Simulation summary

With r2SCAN, we obtain for Ta5RuGe2 (P-4m2) a calculated density of 14.64 g/cm3, a mean NN distance of 2.596 Å, an a-axis lattice constant of 5.100 Å, a cell parameter along the c axis of 5.019 Å and an average Ta-site bond length (14 nearest neighbors) of 2.947 Å.
With PET-OMat-S (machine-learned potential), we obtain for Ru2NiAl (Fm-3m) a polycrystalline longitudinal elastic wave velocity v_l of 5.891 km/s, a transverse elastic wave velocity in the polycrystal of 3.000 km/s and a θ_D^el of 425.6 K.
With LAK, we obtain for ZrRh8 (I4/mmm) a near-Fermi-level density of states (DOS, window half-width ≈ 0.2 eV) of 1.186 states/eV per atom.
Calculations on tetragonal zirconium(IV) oxide with SevenNet-0 (machine-learned potential) yield a V/N of 11.8 Å³ per atom. In experiments on ZrO2 (P42/nmc), the volume is 11.16 Å³/atom (diffraction).
With PBEsol, we obtain for K2NaGeOF5 (I4mm) a V/N of 14.0 Å³ per atom.
With r2SCAN, we obtain for ScTa2Al4 (I4/mmm) (on the lattice of ScTa2Ga4) a mean NN distance of 2.678 Å and an average Al-site bond length (9 nearest neighbors) of 2.764 Å.
Calculations on Ti2NbGa2 (P4/mbm) with PET-OMat-S (machine-learned potential) yield a ΔE_f of -0.39 eV/atom.
With MS-PBEl, we obtain for NbCo4Ti5 (P4/mmm) (remark: doubtful: it includes the strain energy of another functional's geometry) a ΔE_f of -0.40 eV/atom.